| Compound | Symmetry | Case | lab value | Functional | Remark | Result |
|---|---|---|---|---|---|---|
| Fr5Br2I3 | C2/m | - | - | PBEsol | - | mean electron effective mass 0.31 m_e |
| ScIn₃GaN₅(112̄0) slab | R3m, no. 160 | 6.9 Å thin film | - | r2SCAN+rVV10 | - | surface energy 1.69 J/m2 |
| CuAgAu₂O₄ | P2₁/m, no. 11 | - | - | PBEsol+DMFT | - | computed band gap 0.00 eV |
| Li2CuAsS4 | I-42m | Cl substituting for S, 1 in 20 | - | HSE06 | - | computed widest gap near the Fermi level 0.925 eV; computed gap between filled and empty levels 0.925 eV; net spin moment of the cell 1 μB; largest spin moment on one atom 0.189 μB |
| Sc₂S₃ | P3̄m1, no. 164 | isolated sheet, 1L | - | GLLB-SC | - | mean electron effective mass 0.77 m_e |
| Al₃N₂P | I4̄m2, no. 119 | V_Al⁰ (next to 4 N), supercell size: 54 atoms | - | HSE06 | - | computed widest gap near the Fermi level 0.896 eV; computed gap between filled and empty levels 0.000 eV |
| BaZnBiSb | C2/m, no. 12 | Cᵢ⁰, 32-atom cell, chemical potentials of the pure elements | - | r2SCAN | - | formation energy 4.36 eV |
| Ni₄Cu₃(100) slab | I4/mmm, no. 139 | 4.9 Å thin film | - | PBEsol | - | surface energy 2.41 J/m2 |
| AuAg₄Zn₄(110) slab | I4/mmm, no. 139 | 12.4 Å thin film | - | SevenNet-0 (machine-learned potential) | - | surface energy 0.81 J/m2 |
| Rb₃LaCl₆ | R3̄, no. 148 | V_Rb⁰ (site 1 of 2), supercell size: 30 atoms | - | r2SCAN | - | net spin moment of the cell 1 μB; largest spin moment on one atom 0.101 μB |
| SC16 GaAs(001) slab | - | 10.4 Å thin film | GaAs (cubic, F-43m): electron affinity = 4.07 eV | LDA | - | electron affinity 4.46 eV |
| Rb₃K₂AuBi₂ | R3̄m, no. 166 | Rb_Au⁰, supercell size: 32 atoms | - | HSE06 | - | mean outward shift of the defect site's first shell of neighbours 0.274 Å; largest shift of a host atom 0.821 Å |
| HfZrSi2Se8 | I-4 | - | - | PET-OMat-S (machine-learned potential) | - | shear modulus (Hill average) 26.14 GPa; Young's modulus (Hill average) 70.46 GPa; highest zone-centre vibration of the computed cell 345.1 cm⁻¹; energy of mixing from ZrSiSe4 and HfSiSe4 in the I41/a structure -0.026 meV/atom; Poisson's ratio (Hill average) 0.348; longitudinal speed of sound in a polycrystal 4.360 km/s |
| ZnHgSeTe | C2 | - | - | r2SCAN | - | density 6.824 g/cm³; mean distance to the nearest neighbour 2.568 Å; lattice constant a 25.01 Å; lattice constant b 6.149 Å; lattice constant c 6.167 Å; β of the conventional cell 104.1 ° |
| MgCd2ZnO4 | C2/m | neutral O vacancy (next to 3 Cd, 1 Mg and 2 Zn), 32-atom cell | - | DD-r2SCANH+SOC | - | computed widest gap near the Fermi level 2.368 eV; computed gap between filled and empty levels 2.368 eV |
| In2Al3P2As3 | C2 | neutral P interstitial, 30-atom cell, from the pure elements | - | r2SCAN | - | formation energy 2.94 eV |
| RbLiH2Br4 | I222 | - | - | r2SCAN | - | bulk modulus 12 GPa |
| Sc₂RuAl₃(101̄0) slab | P6₃/mmc, no. 194 | 13.7 Å thin film | - | HSE06 | doubtful: it includes the strain energy of another functional's geometry | surface energy 1.51 J/m2 |
| In₆PAs₂Sb₃ | P3m1, no. 156 | Si_As (site 2 of 2), 1/6 substitution | - | optB88-vdW | - | substitution energy 1.23 eV |
| Ni₂Si(111) slab | Fm3̄m, no. 225 | 6.1 Å thin film | - | r2SCAN | - | density of states within about 0.2 eV of the Fermi level 0.297 states/eV per atom |
| Ga4N3As | Cm | Mg substituting for Ga (next to 3 N), 1 in 16 | - | r2SCAN | - | substitution energy -0.66 eV |
| δ-YH₂ | - | - | volume = 12.02 Å³/atom (diffraction) | MACE-MPA-0 (machine-learned potential) | - | volume 11.9 Å³/atom |
| Ca₂RuH₆(111) slab | Fm3̄m, no. 225 | 8.2 Å thin film | - | PBEsol | - | ionization energy 4.00 eV |
| AuCuF6 | P21/c | (010) surface, 11.0 Å film | - | HSE06 | doubtful: it includes the strain energy of another functional's geometry | surface energy 0.08 J/m2 |
| Sr2IrCdIn | Cm | - | - | optB88-vdW | - | computed band gap 0.00 eV |
| Sc₂HfRu₃ | P4/mmm, no. 123 | Sc_Hf⁰, 24-atom cell, chemical potentials of the pure elements | - | PET-MAD-S 1.6 (machine-learned potential) | - | formation energy 0.84 eV |
| Fe₇Rh | R3̄m, no. 166 | V_Rh⁰, supercell size: 32 atoms | - | MGGAC | - | density of states within about 0.4 eV of the Fermi level 0.683 states/eV per atom; spin polarisation near the Fermi level -64.19 %; net spin moment of the cell 80.79 μB; largest spin moment on one atom 2.961 μB |
| Co2Pt4Ni3 | C2/m | - | - | EAM (force field) | without LO-TO splitting | highest zone-center phonon frequency 260 cm-1 |
| ScZrSi | P4/nmm, no. 129 | V_Sc⁰, 24-atom cell, chemical potentials of the pure elements | - | PBEsol | - | formation energy 3.80 eV |
| PdAu₁₄In | Amm2, no. 38 | V_Au⁰ (site 4 of 7), 32-atom cell, chemical potentials of the pure elements | - | r2SCAN+D3(BJ)-ATM+SOC | doubtful: it includes the strain energy of another functional's geometry | formation energy 0.52 eV |
| La₄Y₂O₉ | Cm, no. 8 | - | - | DD-RSH-CAM | - | computed widest gap near the Fermi level 6.518 eV; computed gap between filled and empty levels 6.518 eV |
| SrScPd₂Al | I4̄m2, no. 119 | - | - | PBEsol | - | density of states within about 0.2 eV of the Fermi level 0.674 states/eV per atom; shear modulus (Hill average) 22.08 GPa; Young's modulus (Hill average) 60.50 GPa; elastic constant C11 96.21 GPa; elastic constant C12 70.92 GPa; elastic constant C13 62.69 GPa |